First-principles data

Ba2Sb (I4/mmm); TM (remark: doubtful); near-Fermi-level density of states (DOS, window half-width ≈ 0.4 eV) 0.628 states/eV per atom
PtO (#131); rSCAN; near-Fermi-level density of states (DOS, window half-width ≈ 0.4 eV) 0.213 states/eV per atom
Sc₂PdZn (#123); DFT-r2SCAN; near-Fermi-level density of states (DOS, window half-width ≈ 0.4 eV) 0.644 states/eV per atom; frequency of the highest optical mode at Γ in the computed cell 251.7 cm-1
HfPdGa (#187); SCAN+rVV10; near-Fermi-level density of states (DOS, window half-width ≈ 0.4 eV) 0.624 states/eV per atom
Nb₃SeTe₈ (#12); HSE06+D3(BJ); near-Fermi-level density of states (DOS, window half-width ≈ 0.4 eV) 0.442 states/eV per atom
Sc₂AsSe (#12); DFT-r2SCAN; near-Fermi-level density of states (DOS, window half-width ≈ 0.4 eV) 0.413 states/eV per atom
Bi₄Te₃O₄ (#38); SCAN+rVV10; near-Fermi-level density of states (DOS, window half-width ≈ 0.4 eV) 0.177 states/eV per atom
BaAuO₂ (#12); DFT (LDA); near-Fermi-level density of states (DOS, window half-width ≈ 0.4 eV) 1.036 states/eV per atom
MnRhSb (#216); DFT-PBEsol; near-Fermi-level density of states (DOS, window half-width ≈ 0.4 eV) 0.619 states/eV per atom; degree of spin polarisation around E_F 21.20 %; highest spin moment of any atom 3.430 Bohr magnetons
AgPd₂Pt₅ (#38); DFT-r2SCAN; near-Fermi-level density of states (DOS, window half-width ≈ 0.4 eV) 1.298 states/eV per atom; G_VRH 51.10 GPa; Young's modulus (Voigt–Reuss–Hill average) 142.2 GPa; frequency of the highest optical mode at Γ in the computed cell 213.3 cm-1; energy of mixing ΔE_mix (reference states: Ag₃Pt₅ and Pd₃Pt₅, both in space group Amm2) -6.526 meV atom⁻¹; Hill-averaged Poisson ratio 0.392
MnGa₄ (#229), external pressure of 2 GPa; DFT-HSE06; near-Fermi-level density of states (DOS, window half-width ≈ 0.4 eV) 0.217 states/eV per atom; frequency of the highest optical mode at Γ in the computed cell 341.2 cm-1; highest spin moment of any atom 2.855 Bohr magnetons; vs experimental value: MnGa4 (cubic PtHg4 type, Im-3m) at ambient pressure: ordered moment = 0.8 μB (for Mn, 1.5 K, neutron powder diffraction)
GaZrN2 (C2/m); DFT (LDA); near-Fermi-level density of states (DOS, window half-width ≈ 0.4 eV) 0.251 states/eV per atom
Sc6BiSbPS3 (C2); DFT-HSE06; near-Fermi-level density of states (DOS, window half-width ≈ 0.4 eV) 0.336 states/eV per atom
Sr₂PdPtAs₂ (#7); rSCAN; near-Fermi-level density of states (DOS, window half-width ≈ 0.4 eV) 0.406 states/eV per atom
La2Co3AgSi4 (C222); DFT-PBEsol; near-Fermi-level density of states (DOS, window half-width ≈ 0.4 eV) 0.746 states/eV per atom; degree of spin polarisation around E_F 0.27 %; G_VRH 65.23 GPa; Young's modulus (Voigt–Reuss–Hill average) 166.7 GPa; frequency of the highest optical mode at Γ in the computed cell 374.4 cm-1; highest spin moment of any atom 0.751 Bohr magnetons
ZrTaIrSi2 (F222); DFT-r2SCAN; near-Fermi-level density of states (DOS, window half-width ≈ 0.4 eV) 0.809 states/eV per atom; frequency of the highest optical mode at Γ in the computed cell 540.4 cm-1
ordered Ta₀.₅Nb₀.₅Mo₄ (#65); rVV10; near-Fermi-level density of states (DOS, window half-width ≈ 0.4 eV) 0.528 states/eV per atom
TaNb₂Mo₂Rh (#107); DFT-PBEsol; near-Fermi-level density of states (DOS, window half-width ≈ 0.4 eV) 0.701 states/eV per atom
TaGa2Al3 (P-4m2); DFT-PBEsol; near-Fermi-level density of states (DOS, window half-width ≈ 0.4 eV) 0.410 states/eV per atom
Hf5TiS6 (P-62m); DFT-PBEsol; near-Fermi-level density of states (DOS, window half-width ≈ 0.4 eV) 0.158 states/eV per atom; G_VRH 102.3 GPa; Young's modulus (Voigt–Reuss–Hill average) 253.6 GPa; frequency of the highest optical mode at Γ in the computed cell 365.8 cm-1; energy of mixing ΔE_mix (reference states: TiS and HfS, both in space group P6̄m2) 8.138 meV atom⁻¹; Hill-averaged Poisson ratio 0.239
WNbS₂Te₂ (#8); LAK; near-Fermi-level density of states (DOS, window half-width ≈ 0.4 eV) 0.426 states/eV per atom
Zr₅NbC₂N₄ (#38); r²SCAN+SOC; near-Fermi-level density of states (DOS, window half-width ≈ 0.4 eV) 0.500 states/eV per atom
W₃TaGeSi₇ (#99); DFT-r2SCAN; near-Fermi-level density of states (DOS, window half-width ≈ 0.4 eV) 0.172 states/eV per atom
LaYRu2Ge2Si4 (Amm2); DFT-HSE06; near-Fermi-level density of states (DOS, window half-width ≈ 0.4 eV) 0.296 states/eV per atom; G_VRH 59.20 GPa; Young's modulus (Voigt–Reuss–Hill average) 153.3 GPa; frequency of the highest optical mode at Γ in the computed cell 444.5 cm-1; energy of mixing ΔE_mix (reference states: LaRuGeSi₂ and YRuGeSi₂, both in space group I4mm) 3.447 meV atom⁻¹; Hill-averaged Poisson ratio 0.295
Zr₂HfNbSe₈ (#12), (100) plane strained biaxially by -1%; DFT-r2SCAN; near-Fermi-level density of states (DOS, window half-width ≈ 0.4 eV) 0.330 states/eV per atom
PdPtS₄ (#10); r²SCAN+D3(BJ); near-Fermi-level density of states (DOS, window half-width ≈ 0.4 eV) 0.161 states/eV per atom; frequency of the highest optical mode at Γ in the computed cell 353.5 cm-1; energy of mixing ΔE_mix (reference states: PdS₂ and PtS₂, both in space group P3̄m1) 1.842 meV atom⁻¹
CaIn₂Sb (#12); DFT-PBEsol; near-Fermi-level density of states (DOS, window half-width ≈ 0.4 eV) 0.431 states/eV per atom
Ru2AlGa (P4/mmm); DFT-r2SCAN; near-Fermi-level density of states (DOS, window half-width ≈ 0.4 eV) 0.766 states/eV per atom; G_VRH 112.2 GPa; Young's modulus (Voigt–Reuss–Hill average) 289.0 GPa; frequency of the highest optical mode at Γ in the computed cell 346.5 cm-1; energy of mixing ΔE_mix (reference states: RuAl and RuGa, both in space group Pm3̄m) -5.529 meV atom⁻¹; Hill-averaged Poisson ratio 0.287
Ag5AuZn4 (C2); DFT-PBEsol; near-Fermi-level density of states (DOS, window half-width ≈ 0.4 eV) 0.254 states/eV per atom; frequency of the highest optical mode at Γ in the computed cell 190.2 cm-1; energy of mixing ΔE_mix (reference states: Au₃Zn₂ and Ag₃Zn₂, both in space group Immm) -7.158 meV atom⁻¹
Nb₃Mo₂WRu₃Ni₃ (#2); vdW-DF2; near-Fermi-level density of states (DOS, window half-width ≈ 0.4 eV) 0.799 states/eV per atom
TiAl (#63); BEEF-vdW; near-Fermi-level density of states (DOS, window half-width ≈ 0.4 eV) 0.870 states/eV per atom
P (#10); optB88-vdW; near-Fermi-level density of states (DOS, window half-width ≈ 0.4 eV) 0.048 states/eV per atom